With DFT-PBE, we obtain for ordered AlTa0.5Nb0.5O4 in Cm, No. 8 an atomic volume of 12.3 Å³ per atom.
Calculations on AlGa3N4 in Cm with DFT-r2SCAN yield an atomic volume of 11.2 Å³ per atom.
Calculations on ordered In0.5Al0.5As0.5Sb0.5 in P3m1, No. 156 with DFT (LDA) yield an atomic volume of 27.7 Å³ per atom.
Calculations on ordered Pt3Li3ZnSn0.5Ge0.5 in Fmm2, No. 42 with DFT (LDA) yield an atomic volume of 13.9 Å³ per atom.
Calculations on HfTa2C3 in P-3m1, No. 164 with DFT-PBE yield an atomic volume of 11.4 Å³ per atom.
Calculations on CrMo2B12 in Immm, No. 71 with DFT-PBEsol yield an atomic volume of 8.0 Å³ per atom.
Calculations on CuPt-ordered GaP0.5As0.5 with PET-OMat-S (machine-learned potential) yield an atomic volume of 22.3 Å³ per atom.
Calculations on orthorhombic nickel monosilicide in Pnma, No. 62 with MACE-MPA-0 (machine-learned potential) yield an atomic volume of 12.1 Å³ per atom. Measurements on it find a volume of 12.15 Å³/atom (diffraction).